Simulation summary

Calculations on Ag3Si2 (space group R-3m) with r2SCAN yield a calculated E_gap of 0.00 eV.
Calculations on BaNiZn (space group P63/mmc) with HSE06 yield a calculated E_gap of 0.00 eV.
With PBEsol, we obtain for GaAl2PAs2 (space group I-4m2) (+2% axial strain along [001] at fixed cross-section) a calculated E_gap of 1.25 eV.
With sX-LDA, we obtain for Pt2CuSi (space group P4/mmm) (in the Rh2CuSi lattice) a calculated E_gap of 0.00 eV.
Calculations on Ni2PdS4 (space group Cmmm) with r2SCAN yield a calculated E_gap of 0.00 eV.
With HISS, we obtain for YZnIn2 (space group P4/mmm) a calculated E_gap of 0.00 eV.
Calculations on VZrCN (space group P4/nmm) (in the VTiCN lattice) with HISS+SOC yield a calculated E_gap of 0.00 eV.
With HSE06, we obtain for BaGeAs2O8 (space group C2/m) a calculated E_gap of 5.05 eV.
Calculations on Sr2Au3Ga (space group Pmm2) with SCAN yield a calculated E_gap of 0.00 eV.
Calculations on SrCuO6I (space group P312) (+1.5% axial strain along [1-100] at fixed cross-section) with HISS yield a calculated E_gap of 3.37 eV.
Calculations on Ba6NaCd2In3 (space group Immm) with HISS+SOC yield a calculated E_gap of 0.00 eV.
With LDA, we obtain for ZnSnPAs (space group I212121) a calculated E_gap of 0.16 eV.
Calculations on Cs2CdCl3I (space group I4mm) (in the Cs2PbCl3I lattice) with HISS+SOC yield a calculated E_gap of 4.08 eV.
As measured, unstrained LiO (P63/mmc) has an optical gap of 3.0 eV (powder, 295 K, UV/Vis diffuse reflectance). With HSE06, we obtain for LiO (space group P-62m) (+3% axial strain along [1-100] at fixed cross-section) a calculated E_gap of 4.14 eV.
In experiments on unstrained ZrAs (P63/mmc), the band gap is 0 eV (metallic, no gap). With HSE12, we obtain for TiP-type ZrAs (+1.8% [11-20]/[0001] shear strain) a calculated E_gap of 0.00 eV.
Calculations on La2MnO2 (space group I4/mmm) with HSE06 (remark: not the ground state) yield a calculated E_gap of 0.00 eV.
Calculations on Zn2Sn2P3As (space group C2) with HISS yield a calculated E_gap of 1.91 eV.
Calculations on TaNbAl4 (space group F-43m) (in the ZrNbAl4 lattice) with HSE06 yield a calculated E_gap of 0.00 eV.
Experimentally, SiC (α, P63mc) has a band gap of 3.03 eV. With DD-r2SCANH, we obtain for 10H-SiC (space group P3m1) a calculated E_gap of 3.26 eV.
Calculations on LaAlTe2 (space group Pm) with HSE06 yield a calculated E_gap of 0.67 eV.
Calculations on BaLa2Pt (space group R3m) with PBEsol yield a calculated E_gap of 0.00 eV.
With HISS, we obtain for Fe6GaGe (space group P4/mmm) a calculated E_gap of 0.00 eV.
With HSE06, we obtain for Zr4Ti2O3 (space group C2/m) a calculated E_gap of 0.00 eV.
Calculations on Mg2Cd3Se3Te2 (space group R3m) (-1.2% [0001] uniaxial strain) with mTASK yield a calculated E_gap of 1.88 eV.